Computed values

Task: estimate the SOGGA11 result for RbKNaP (No. 186) (remark: doubtful: it relaxed to a cell whose proportions differ from the given one's by over 8%).
Answer: volume 40 Å³ per atom

Task: estimate the HSE06 hybrid DFT result for Au2B (No. 58).
Answer: volume 15 Å³ per atom

Measurements on unstrained SrCl2 (Fm-3m) find a volume of 28.23 Å³/atom (diffraction).
Task: estimate the PET-MAD-S 1.6+D3(BJ) (machine-learned potential) result for fluorite-type SrCl2 (Fm-3m) (-4.5% biaxial strain in the (001) plane).
Answer: volume 26 Å³ per atom

Task: estimate the SevenNet-0 (machine-learned potential) result for HfTiN2O (No. 107).
Answer: volume 16 Å³ per atom

Q: What does PET-OMAD-S (machine-learned potential) give for NbRhSb (No. 216)?
A: The volume is 19 Å³ per atom.

Q: What does r2SCAN meta-GGA give for Ta2ZnAl (No. 38) ((001) plane strained biaxially by +1%)?
A: The volume is 16 Å³ per atom.

Task: estimate the r2SCAN meta-GGA result for Mo3RuCN3 (No. 6).
Answer: volume 10 Å³ per atom

In experiments on SrNiF6 (R-3m) at ambient pressure, the volume is 12.02 Å³/atom (diffraction).
Task: estimate the HSE06 hybrid DFT result for SrNiF6 (No. 166) (P = 16 GPa).
Answer: volume 10 Å³ per atom

Q: What does r²SCAN+D3(BJ) give for Sn2PtS3Se3 (No. 156) (+2.4% [0001] uniaxial strain)?
A: The volume is 23 Å³ per atom.

Task: estimate the SCAN+rVV10 result for NiCoS2 (P-4m2).
Answer: volume 16 Å³ per atom

Q: What does DFT-LDA give for MgPt6Cu (No. 225)?
A: The volume is 14 Å³ per atom.

Task: estimate the DFT (PBEsol) result for Ca2MgNP (P4/mmm).
Answer: volume 18 Å³ per atom